MACE-MPA-0 (machine-learned potential) gives FeNiB2 (P2/c) an energy relative to the I-4m2 order of 5.623 meV/atom.

r2SCAN predicts that Sr2PbTi3O9 (P4/mmm) (+1% biaxial strain in the (001) plane) (remark: doubtful: the result may have an error that comes from the set-up or the analysis) has an electron effective mass of 0.66 electron masses.

GW (G0W0@LDA) gives ordered Si0.5Ge0.5 (Pmma, no. 51) a computed smallest direct gap of 1.037 eV.

HSE06@PBE predicts that Ca3Zn2CdS3Se3 (P31m) has a computed band gap of 2.4 eV.

SevenNet-0 (machine-learned potential) gives Mg2OsH6 (Fm-3m, no. 225) ((111) plane strained biaxially by +2%, remaining dimensions unchanged) (remark: without LO-TO splitting) a highest zone-center phonon of 2289 cm⁻¹.

SevenNet-l3i5 (machine-learned potential) gives Pb2NiWO6 (Fm-3m, no. 225) a volume of 13 Å³ per atom.

LDA predicts that KC8 (P6/mmm, no. 191) has a density of states within about 0.2 eV of the Fermi level of 0.240 states/eV per atom.

PET-OMat-S (machine-learned potential) gives Sr3ZrHfTiO9 (Amm2, no. 38) (under an applied pressure of 6 GPa) a volume of 13 Å³ per atom.

PET-MAD-S 1.6 (machine-learned potential) gives TiHfCN (P4/mmm, no. 123) a volume of 11 Å³ per atom.

r2SCAN gives In3GaSe3S (P3m1, no. 156) (remark: doubtful: it includes the strain energy of another functional's geometry) a formation energy of -0.7 eV per atom.

PET-MAD-S 1.6 (machine-learned potential) gives In2GaSb3 (P3m1, no. 156) (remark: without LO-TO splitting) a highest zone-center phonon of 205 cm⁻¹.

PBEsol predicts that NbW3Se8 (Pm, no. 6) has a density of states within about 0.4 eV of the Fermi level of 0.358 states/eV per atom.

r2SCAN+rVV10 gives α-LiFeO2-type LiInO2 (+3% isotropic strain within the (001) plane) an energy relative to the unstrained cell of 13.58 meV/atom and a mean in-plane stress, positive in tension of 6.583 GPa.

BLYP predicts that W2MoSi6 (C222) (-0.5% biaxial strain in the (001) plane) has a computed band gap of 0.0 eV.

PBE gives a 2D slab of GeSc2Te4 (remark: doubtful) a work function of 5.1 eV.

WC predicts that B2 CoAl (Pm-3m, no. 221) has a volume of 11 Å³ per atom.

PBE predicts that Ru2FeBi (Fm-3m, no. 225) has a computed band gap of 0.0 eV.

revPBE predicts that NbSF2 (P4/mmm, no. 123) has an elastic Debye temperature of 443.6 K.

PBE gives Ga5AlP3As3 (Pm, no. 6) (+1.2% isotropic strain within the (010) plane) a computed band gap of 0.7 eV.

SevenNet-l3i5 (machine-learned potential) predicts that PbGeSSe (P4/mmm) has a formation energy of -0.3 eV per atom.

PBE gives ordered Ga0.5Al0.5N (P3m1, no. 156) (same cell size and shape as InAlN2) a computed smallest direct gap of 1.562 eV.

PBEsol predicts that ScVAs2 (R-3m) has a volume of 18 Å³ per atom.

r2SCAN predicts that layered hexagonal AlN has an energy relative to the wurtzite structure of 111.1 meV/atom.

PET-OMat-S (machine-learned potential) predicts that NaSmS2 (P4/mmm, no. 123) (-1.6% isotropic strain within the (001) plane) has an energy relative to the unstrained cell of 4.978 meV/atom and a mean in-plane stress, positive in tension of -2.203 GPa.

PET-MAD-S 1.6+D3(BJ) (machine-learned potential) gives Ga2TeSe (P63mc) (+1.5% biaxial strain in the (0001) plane) a volume of 28 Å³ per atom.

PBEsol predicts that NiAg3In8 (C2, no. 5) (+0.5% axial strain in the [001] direction) has a longest distance from In to its first shell of neighbours of 3.778 Å and a mean transverse strain of -0.176 %.

PET-MAD-S 1.6 (machine-learned potential) predicts that rutile SnO2 (P42/mnm) (+1% biaxial strain in the (001) plane) has a volume of 12 Å³ per atom. In the lab, unstrained SnO2 (P42/mnm) shows a volume of 11.92 Å³/atom (diffraction).

MACE-MPA-0 (machine-learned potential) predicts that Ca2CoAg (P4/mmm) (+1% biaxial strain in the (001) plane) has a volume of 23 Å³ per atom.

HSE06 gives AgBiO2 (C2/c, no. 15) a computed band gap of 2.3 eV.

PBEsol predicts that MgZnSc4O8 (F-43m) has an electron effective mass of 0.55 electron masses.

PBEsol predicts that a 2D slab of LiBiCl4 has an ionization energy of 7.4 eV.

LDA predicts that NaYAsBr (R3m, no. 160) (under an applied pressure of 2 GPa) (remark: without LO-TO splitting) has a highest zone-center phonon of 218 cm⁻¹.